At the r2SCAN level, rock-salt BaSe (Fm-3m) shows a direction-averaged optical dielectric constant of 4.752, a n_avg (long-wavelength limit, mean over directions) of 2.180 and a birefringence (ne − no) of 0.000. Experimentally, BaSe (Fm-3m) has an electronic permittivity of 4.97 (rock-salt) and a refractive index of 2.268 (cubic, at 589 nm, 298 K).

According to LAK, InB3N4 (P-43m) (at 3 GPa) has a calculated lowest direct bandgap of 4.103 eV.

At the HSE06 level, MgLi2SiSe4 (I-42m) shows a lowest zone-center optical phonon frequency (negative if imaginary) of 75.88 1/cm.

At the r2SCAN level, the gold indium sulfide AuInS2 (P-4m2) shows a density of 6.460 g/cm^3, a mean NN distance of 2.502 Å, an a-axis lattice constant of 4.067 Å, a c of 5.841 Å and an average Au-site bond length (4 nearest neighbors) of 2.506 Å.

According to PBEsol, Mg3YPd4 intermetallic (P4/mmm) has a formation energy from the elements of -0.7 eV atom⁻¹.

At the MACE-MPA-0 (machine-learned potential) level, SiO2 (P21/c) (remark: doubtful: the cells may differ in a second way, such as a distortion that only some of them made, so their differences needn't come from the stated change) shows a volume of 16 Å³/atom. As measured, SiO2 (P3221) has a volume of 12.56 Å³/atom (298 K, diffraction).

At the r2SCAN level, ordered AlP0.4As0.6 (I-4m2) ((110) plane strained biaxially by +2%) shows an E_strained − E_unstrained of 6.674 meV per atom and an average in-plane stress (tensile positive) of 2.389 GPa.

At the HSE06 level, TiGe3N4O2 (P1) shows a formation energy from the elements of -0.9 eV atom⁻¹.

According to HSE06+D3, SiH3Cl (Pmn21) has a calculated band gap Eg of 6.6 eV.

At the HSE06 level, Sr6In2GaSi3 (C2) shows a volume of 31 Å³/atom.

According to rVV10, SnIn2Se4 (R-3m) has a formation energy from the elements of -0.5 eV atom⁻¹.

At the PBEsol level, ZrTiNi2Ge4 (P4mm) (at 10 GPa) shows a volume of 14 Å³/atom.

At the r2SCAN0 level, Mg2AgInSe4 (I-42m) (at 4 GPa) shows a calculated band gap Eg of 3.3 eV.

According to r2SCAN+rVV10, Mg4STe2Se (Pm) has an E_mix (ref. Mg4STe3 and Mg4SSe3, both Amm2) of 18.09 meV per atom.

At the r2SCAN level, Sr6Bi3IBr2 (C2/m) (+3% biaxial strain in the (001) plane) (remark: without LO-TO splitting) shows a highest Γ-point phonon frequency of 128 1/cm.

At the r2SCAN+D3(BJ) level, CdI2-type VI2 (+1.5% [1-100] uniaxial strain) shows a volume of 33 Å³/atom.

According to TM, the strontium vanadium bismuth oxide Sr3VBiO8 (R3m) has a volume of 15 Å³/atom.

According to PET-MAD-S 1.6 (machine-learned potential), Y3Au3Ag3Al2Ga (Imm2) has a volume of 20 Å³/atom.

At the r2SCAN+D3(BJ) level, Th3S3H3IBr2 (Cm) shows a volume of 24 Å³/atom.

At the vdW-DF level, ordered Ba0.5Ca0.5N6 (Pm) shows a volume of 16 Å³/atom.

According to LDA, ordered Ti0.25Zr0.75Se0.25Te1.75 (Pm) has a N(E) within ~0.4 eV of EF of 0.409 states/eV per atom.

According to PBEsol, ordered Ta0.5Nb0.5W0.5Mo0.5 (I4/mmm) ((001) plane strained biaxially by -1.5%) has a lowest zone-center optical phonon frequency (negative if imaginary) of 126.2 1/cm.

According to r2SCAN, MgPbSnS3 (P3m1) has a CBM effective mass of 0.31 m_e.

At the rVV10 level, HfZrTiS6 (Cm) (+2.4% uniaxial strain along [010], other dimensions held) shows a lowest zone-center optical phonon frequency (negative if imaginary) of -90.18 1/cm.

According to PBEsol, the niobium vanadium oxide NbVO5 (Pmn21) ((001) plane strained biaxially by +0.8%) has a calculated band gap Eg of 1.7 eV.

At the r2SCAN level, CdGeN2 (I-4m2) shows a density of 4.333 g/cm^3, a mean NN distance of 1.818 Å, an a-axis lattice constant of 3.781 Å, a c of 11.42 Å and an average Ge-site bond length (2 nearest neighbors) of 1.682 Å.

At the rev-vdW-DF2 level, TaNbPt2S6Se2 (Cm) shows a N(E) within ~0.4 eV of EF of 0.426 states/eV per atom.

According to r2SCAN, the bismuth oxide Bi4O7 (P-1) has a lowest zone-center optical phonon frequency (negative if imaginary) of 51.51 1/cm, a direction-averaged optical dielectric constant of 6.093 and a n_avg (long-wavelength limit, mean over directions) of 2.468.

At the r2SCAN level, AlB2As3 (I-4m2) (pressure: 10 GPa) shows a volume of 15 Å³/atom.

At the HSE06 level, Nb2Ir3 intermetallic (Immm) shows a lowest zone-center optical phonon frequency (negative if imaginary) of 93.28 1/cm.

At the r2SCAN level, ordered Ga0.2Al0.8As (R3m) shows an a-axis lattice constant of 4.014 Å, a c of 49.15 Å, a density of 4.012 g/cm^3 and a mean NN distance of 2.457 Å.

At the r2SCAN level, the magnesium zirconium nitride Mg2ZrN2 (P-3m1) (-3% [0001] uniaxial strain) shows a lowest zone-center optical phonon frequency (negative if imaginary) of 174.0 1/cm.